formula  symmetry  case  observed  functional  remark  result
sodium lanthanum titanate  P4/mmm, tetragonal  (100) biaxial strain, ε = +2%  -  r2SCAN meta-GGA  doubtful  hole mass (harmonic mean over directions) 1.224 m_e
Sn₄H₈N₂S₂  C2/c, monoclinic  -  -  r2SCAN meta-GGA  -  hole mass (harmonic mean over directions) 2.461 m_e
C₁₁H₂₀N₂O₃  P1, triclinic  under an applied pressure of 4 GPa  -  r2SCAN+D3(BJ)  doubtful  hole mass (harmonic mean over directions) 3.397 m_e
ε-tellurium tetraiodide  -  (001) biaxial strain, ε = +2.4%  -  DFT-LDA  doubtful  hole mass (harmonic mean over directions) 2.120 m_e
Ga₂Pb₂O₅  Immm, orthorhombic  -  -  r2SCAN meta-GGA  doubtful  hole mass (harmonic mean over directions) 1.977 m_e
Mg₅S₃Se₂  Cm, monoclinic  -  -  DFT (PBEsol)  -  hole mass (harmonic mean over directions) 0.894 m_e
SnSi₃O₈  Immm, orthorhombic  -0.75% [100] uniaxial strain  -  DFT (PBEsol)  -  hole mass (harmonic mean over directions) 1.329 m_e; energy relative to the unstrained cell 0.843 meV/atom; uniaxial stress, positive in tension -3.836 GPa
orthorhombic germanium monosulfide  -  -  hole mass = 2.44 m_e (orthorhombic layered, along c, 77 K, ARPES)  rev-vdW-DF2  -  hole mass (harmonic mean over directions) 0.447 m_e
CdBAsO₅  P3₁21, trigonal  -  -  mBJ  doubtful  hole mass (harmonic mean over directions) 1.706 m_e
C₆H₁₈AlCl₃N₂  Pnma, orthorhombic  +2% [100] uniaxial strain  -  r2SCAN+D4  doubtful  hole mass (harmonic mean over directions) 3.170 m_e
tetragonal lanthanum vanadate  -  -1% [100] uniaxial strain  -  DFT (PBEsol)  doubtful  hole mass (harmonic mean over directions) 1.450 m_e
C₈H₄N₂  P2₁/c, monoclinic  under an applied pressure of 4.5 GPa  -  rVV10  -  hole mass (harmonic mean over directions) 1.091 m_e
Sn₂SrRb₂Te₄  C2/m, monoclinic  -  -  LAK  doubtful  hole mass (harmonic mean over directions) 0.571 m_e
MgLaAlO4  Aem2  -  -  r2SCAN meta-GGA  doubtful  hole mass (harmonic mean over directions) 1.541 m_e
indium vanadate  Cmcm, orthorhombic  +3% biaxial (001) strain at constant perpendicular cell length  -  r2SCAN meta-GGA  -  hole mass (harmonic mean over directions) 2.082 m_e; energy relative to the unstrained cell 17.02 meV/atom; mean in-plane stress, positive in tension 6.428 GPa
strontium pyrovanadate  Cmcm, orthorhombic  -  -  r2SCAN meta-GGA  doubtful  hole mass (harmonic mean over directions) 1.995 m_e
Ta₂BaS₆  C2/m, monoclinic  +2% biaxial (100) strain at constant perpendicular cell length  -  r2SCAN meta-GGA  doubtful  hole mass (harmonic mean over directions) 0.655 m_e
SnPb₂SrTe₃S  Pm, monoclinic  +2% strain along [100], no Poisson relaxation  -  DFT (PBEsol)  doubtful  hole mass (harmonic mean over directions) 0.135 m_e
Sn₂S₃Se  P1̄, triclinic  (001) biaxial strain, ε = -1.2%  -  r2SCAN+D3(BJ)  doubtful  hole mass (harmonic mean over directions) 1.879 m_e
SiO2  P21  +4.5% shear strain between [100] and [010]  -  r2SCAN+D3(BJ)  -  hole mass (harmonic mean over directions) 2.867 m_e; energy relative to the unstrained cell 2.541 meV/atom; shear stress 1.215 GPa
Bi₂RaO₆  P3̄1m, trigonal  at the lattice parameters of RaSb₂O₆  -  TASK  -  hole mass (harmonic mean over directions) 2.143 m_e
pyrite-type GeN₂  -  (001) biaxial strain, ε = +1%  -  MGGAC  -  hole mass (harmonic mean over directions) 0.540 m_e
hexagonal diamond silicon  P6₃/mmc, hexagonal  shear strain of +1.5% between the [112̄0] and [0001] directions  unstrained Si (phase not stated): hole mass = 0.16 m_e (smallest effective mass)  DFT-LDA  doubtful: the gap is so narrow that the bands may be inverted  hole mass (harmonic mean over directions) 0.266 m_e
indium(III) oxide  C2/m, monoclinic  -  -  DFT (PBEsol)  -  hole mass (harmonic mean over directions) 1.177 m_e
Hg₂Mg₃S₅  I4̄m2, tetragonal  -  -  DFT (PBEsol)  -  hole mass (harmonic mean over directions) 0.495 m_e; shear modulus (Hill average) 16.99 GPa; Young's modulus (Hill average) 46.48 GPa; elastic constant C11 88.57 GPa; elastic constant C12 38.01 GPa
C₈H₂Cl₄O₄  C2/m, monoclinic  under an applied pressure of 3 GPa  -  DFT-LDA  -  hole mass (harmonic mean over directions) 3.298 m_e
BaLuTe2Cl  P4/mmm  -  -  r2SCAN meta-GGA  -  hole mass (harmonic mean over directions) 0.375 m_e; shear modulus (Hill average) 24.00 GPa; Young's modulus (Hill average) 60.77 GPa; elastic constant C11 89.48 GPa; elastic constant C12 23.85 GPa
C₂Cl₄N₃P  Cmcm, orthorhombic  under an applied pressure of 0.5 GPa  -  TASK  doubtful  hole mass (harmonic mean over directions) 2.148 m_e
CuAgBaSe₂  Cmme, orthorhombic  -  -  r2SCAN meta-GGA  -  hole mass (harmonic mean over directions) 0.577 m_e
Mo₃Se₅Te  Cm, monoclinic  -  -  rev-vdW-DF2  -  hole mass (harmonic mean over directions) 1.082 m_e
Ga₂BaP₂O₇  R32, rhombohedral  -  -  vdW-DF-cx  doubtful: the cell's symmetry or starting geometry may have kept it from a lower structure  hole mass (harmonic mean over directions) 1.062 m_e
Hf₂N₂Se  P6₃/mmc, hexagonal  -  -  r2SCAN meta-GGA  -  hole mass (harmonic mean over directions) 0.415 m_e